Calculated properties

crystal	space group	case	functional	remark	result	lab value
TeMoO6	P4mm	-	DFT (PBE)	doubtful	calculated energy band gap 0.2 eV	-
NaLiPb2Cl6	P4/mmm	at 3 GPa	DFT (PBE)	-	lattice parameter a 5.426 Å; c lattice constant 11.01 Å; crystal density 3.366 g cm⁻³; mean nearest-neighbor separation 2.927 Å; average of the 12 shortest interatomic distances from the Na site 4.046 Å	-
NiO (nickel(II) oxide)	#166	+1.2% [0001] uniaxial strain	DFT (PBEsol)	-	atomic volume 9 A^3/atom	unstrained NiO (Fm-3m): volume 9.12 Å³/atom (diffraction)
Ni3PdGeSi	#156	-	DFT (PBEsol)	-	lattice parameter a 3.963 Å; c lattice constant 5.228 Å; crystal density 8.951 g cm⁻³; mean nearest-neighbor separation 2.382 Å	-
TiV2	Fd-3m	-1.5% uniaxial strain along [111]	rev-vdW-DF2	-	electronic DOS in a window of about ±0.2 eV centered on the Fermi energy 2.652 states/eV per atom	-
NiCoFe2	#123	-	WC	-	net magnetization 1.7 μB/atom	-
Ni (nickel)	-	-	DFT (PBEsol)	-	electronic DOS in a window of about ±0.2 eV centered on the Fermi energy 1.717 states/eV per atom; ⟨vF⟩ 2.781 10⁵ m/s; spin polarization ratio near the Fermi energy -79.17 %; largest single-site spin moment (m_max) 0.656 Bohr magnetons	ordered moment 0.62 μB (for Ni, neutron scattering)
Zr3CN2	#164	+1% equibiaxial strain in (0001)	DFT (PBEsol)	-	electronic DOS in a window of about ±0.2 eV centered on the Fermi energy 0.300 states/eV per atom; strain energy 3.600 meV atom⁻¹; mean in-plane stress σ∥ (positive = tensile) 4.968 GPa	-
GeSi3O8	#12	-	revTPSS	-	atomic volume 8 A^3/atom	-
BiHgSe2S	-	atomically thin sheet	DFT (PBE)	-	ionization potential (IP) 5.2 eV	-
ZnNi4Zr	#216	-	r2SCAN meta-GGA	doubtful: it includes the strain energy of another functional's geometry	heat of formation -0.4 eV atom⁻¹	-
ZnMgGeO4	#74	+2% [100] uniaxial strain	rigid-ion Morse (force field)	-	strain energy 3.321 meV atom⁻¹; longitudinal stress in uniaxial tension (+) or compression (−) 5.063 GPa	-
Rb4Pd3Ni3S8	C2	-1% biaxial strain in the (001) plane	DFT (PBE)	doubtful	conduction-band effective mass 1.07 m₀	-
AlSc3O6	#146	-	DFT-LDA	-	calculated energy band gap 4.3 eV	-
TiHfGe2Si2	#22	-0.8% equibiaxial strain in (010)	DFT (PBE)	-	longest Ti bond length in the first coordination shell 2.946 Å; out-of-plane strain normal to (010) 0.234 %	-
PbK4I6	#55	+2% [001] uniaxial strain	HSE06@PBE	-	calculated Eg (direct) 3.815 eV	-